Simulation summary

Calculations on WMo2S6 (Cm) (+1.5% biaxial strain in the (001) plane) with PBE0@PBE yield a theoretical band gap of 1.8 eV.

Calculations on Na6MnCl8 (Fm-3m, no. 225) (+1.5% [110] uniaxial strain) with DFT-PBEsol (remark: doubtful) yield a hole mass (harmonic mean over directions) of 3.489 m_e.

With CHGNet 0.3.0 (machine-learned potential), we obtain for alpha-GeTe (R3m) a volume of 27 Å³/atom. As measured, GeTe (Fm-3m) has a volume of 27.27 Å³/atom (diffraction).

With DFT-PBE, we obtain for WP (P-6m2) (+1% uniaxial strain along [11-20]) a mean transverse strain of -0.260 %.

With DFT-PBE, we obtain for Al2CS (R3m, no. 160) a shear modulus (Hill average) of 58.20 GPa, a Young's modulus (Hill average) of 143.1 GPa, an elastic constant C11 of 217.7 GPa, an elastic constant C12 of 60.72 GPa and an elastic constant C13 of 30.37 GPa.

Calculations on Ni4SiGe3 (Pmn21) (+3% uniaxial strain along [001], other dimensions held) with WC yield a density of states within about 0.4 eV of the Fermi level of 0.347 states/eV per atom.

Calculations on Al2S3 (R-3c, no. 167) (under biaxial strain of +1.5% in the (0001) plane) with PET-MAD-S 1.6 (machine-learned potential) yield a lowest optical phonon at the zone centre (negative if imaginary) of 166.0 cm⁻¹.

With DFT-r2SCAN, we obtain for Ba3BPO3 (P63/mmc) (-1% biaxial strain in the (0001) plane) (remark: without LO-TO splitting) a top optical phonon of 1215 cm-1.

With DFT-PBE, we obtain for a two-dimensional (2D) nanosheet of TiMo3S6Se2 (+3% in-plane biaxial strain) (remark: doubtful) an electron affinity of 5.8 eV.

Calculations on Mg2AsI (R3m, no. 160) (at p = 2 GPa) with DFT-PBE yield a volume of 30 Å³/atom.

Calculations on ordered CuIn0.5Ga0.5O2 (P-3m1, no. 164) (at p = 6 GPa) with MACE-MPA-0 (machine-learned potential) yield a volume of 12 Å³/atom.

With revPBE, we obtain for Na6LiCuS4 (C2/m, no. 12) a mean electron mass of 0.37 m_e.